First-principles data

ScInGa2O6 (No. 164) was studied in SevenNet-0 (machine-learned potential), where its volume per atom equals 11.7 Å³ per atom.
α-Hf was studied in MACE-MPA-0 (machine-learned potential), where its volume per atom equals 22.4 Å³ per atom. As measured, Hf (P63/mmc) has a volume of 22.38 Å³/atom (diffraction).
BaSrOI2 (Ima2) was studied in MACE-MPA-0 (machine-learned potential), where its volume per atom equals 35.2 Å³ per atom.
Within DFT-PBEsol, Cs2SnPbF6 (P4/mmm) is found to have a volume per atom of 21.5 Å³ per atom.
Within AM05, ilmenite CdSnO3 (R-3) is found to have a volume per atom of 13.2 Å³ per atom.
Within DFT-PBEsol, TiGeSi (No. 14) is found to have a volume per atom of 14.7 Å³ per atom.
zinc-blende SiGe (No. 216) was studied in Tersoff (force field), where its volume per atom equals 21.3 Å³ per atom.
Within LAK, B3 AlP is found to have a volume per atom of 20.8 Å³ per atom.